Experiment gives Si0.5Ge0.5 (alloy, amorphous) an optical gap of 1.43 eV (film, hydrogenated a-Si,Ge:H, about 50 at.% Ge, magnetron sputtered, Tauc plot).
Q: What does PBE0@PBE give for zinc-blende Si0.5Ge0.5 in F-43m?
A: The calculated band-gap energy is 1.70 eV.

Task: estimate the DFT (PBE) result for a 2D sheet of CoCrS2Br2 (+1% equibiaxial in-plane strain).
Answer: calculated band-gap energy 0.00 eV

In the lab, HfSiO4 (amorphous) at ambient pressure shows a band gap of 6.0 eV.
Task: estimate the HSE06@PBE result for hafnium orthosilicate (HfSiO4) in I4_1md (P = 5 GPa).
Answer: calculated band-gap energy 5.36 eV

Task: estimate the DFT (PBE) result for ordered InTe0.75S0.25 in Cmmm (under biaxial strain of +1.6% in the (001) plane).
Answer: calculated band-gap energy 0.22 eV

Q: What does PBE+D3(BJ) give for GaB5N4P2 in Amm2?
A: The calculated band-gap energy is 0.24 eV.

Task: estimate the HSE06@PBE result for Sn2S3Se in Imm2 (-0.75% biaxial strain in the (001) plane).
Answer: calculated band-gap energy 1.38 eV

Task: estimate the DFT-LDA result for ordered PbS0.5Te0.5 in Pmmn.
Answer: calculated band-gap energy 0.22 eV

Task: estimate the HSEsol result for cesium tin(IV) bromide (Cs2SnBr6) in Fm-3m.
Answer: calculated band-gap energy 2.44 eV

Task: estimate the r2SCAN meta-GGA result for Nb4CN3 in Cmmm (+3% shear, axes [001] and [100]).
Answer: calculated band-gap energy 0.00 eV

Task: estimate the HSE06 hybrid DFT result for PbTi2SnO6 in P4/mmm.
Answer: calculated band-gap energy 2.26 eV

Q: What does HSE06@PBE give for spinel ZnGa2O4 in Fd-3m (+1.2% uniaxial strain along [111])?
A: The calculated band-gap energy is 4.20 eV.

Task: estimate the DFT (PBEsol) result for a sheet of ZrSe3 (-0.8% biaxial strain in its plane) (remark: doubtful: the gap is so narrow that the bands may be crossed or inverted).
Answer: calculated band-gap energy 0.05 eV

In the lab, unstrained Te (hexagonal, P3121) shows a band gap of 0.34 eV.
Q: What does DFT (PBEsol) give for t-tellurium (+1.6% [1-100] uniaxial strain, lateral dimensions fixed)?
A: The calculated band-gap energy is 0.00 eV.

Q: What does HSE06@PBE give for a 2D sheet of BiSb3Se3Te3 (uniaxially strained in-plane by +3%, normal to a shortest lattice vector, remaining dimensions unchanged)?
A: The calculated band-gap energy is 1.05 eV.

Task: estimate the DFT-LDA result for AgAu3O8 in Amm2.
Answer: calculated band-gap energy 0.00 eV

Measurements on unstrained LaAlO3 (amorphous) find a band gap of 5.6 eV.
Task: estimate the HSE06@PBE result for lanthanum aluminum oxide (LaAlO3) in Imma (+3.38% shear, axes [100] and [010]).
Answer: calculated band-gap energy 5.97 eV

Task: estimate the DFT (PBEsol) result for Y3ScSi6N8O6 in Cm.
Answer: calculated band-gap energy 2.58 eV

Q: What does revPBE give for In2TeP in Ama2?
A: The calculated band-gap energy is 0.00 eV.

Task: estimate the DFT (PBEsol) result for InBN2 in R3 (at the lattice parameters of ScBN2).
Answer: calculated band-gap energy 0.00 eV

Q: What does GW (G0W0@PBE) give for TiSiC2 in R3m?
A: The calculated band-gap energy is 1.74 eV.

Q: What does HSE06@PBE give for carbon dioxide (CO2) in R32?
A: The calculated band-gap energy is 8.18 eV.

Q: What does DFT-LDA give for Zr3Pb3C4Ge2 in P3m1?
A: The calculated band-gap energy is 0.00 eV.

Q: What does HSE06@PBE give for ordered Ge0.25Si0.75O2 in C2 (+1.2% [010] uniaxial strain)?
A: The calculated band-gap energy is 6.72 eV.

Q: What does PBE0@PBE give for LuAgH2F2 in R3m?
A: The calculated band-gap energy is 3.95 eV.

When unstrained CuGaO2 (delafossite) is measured, the optical gap is 3.6 eV (direct absorption edge).
Q: What does HSE06+D3(BJ) give for 2H-copper(I) gallium oxide (biaxially strained by -1.5% in the (0001) plane, cell otherwise fixed)?
A: The calculated band-gap energy is 2.35 eV.

Q: What does RPBE give for CoNiGeSi in Pm (-0.8% [100] uniaxial strain)?
A: The calculated band-gap energy is 0.00 eV.

In experiments on SrTiO3 (I4/mcm), the band gap is 3.26 eV (perovskite, single crystal, 3 K, optical absorption).
Q: What does B3LYP give for tetragonal strontium titanium oxide?
A: The calculated band-gap energy is 3.58 eV.

Task: estimate the HSE06+D3(BJ)-ATM result for ordered MoS0.5SeTe0.5 in P3m1.
Answer: calculated band-gap energy 0.86 eV

Q: What does LAK give for Ta2Nb2WB5 in R-3m (at the lattice parameters of Ta2Nb2WC5)?
A: The calculated band-gap energy is 0.00 eV.

Task: estimate the B3LYP result for CaMg2Bi2 in P-3m1 (-4.5% [11-20] uniaxial strain, lateral dimensions fixed).
Answer: calculated band-gap energy 1.66 eV

Task: estimate the HSE06 hybrid DFT result for SnSi3CGe3 in Cm.
Answer: calculated band-gap energy 0.68 eV

Q: What does HSE06@PBE give for LaY2LuO6 in Pm (+4.5% shear, axes [001] and [010])?
A: The calculated band-gap energy is 5.82 eV.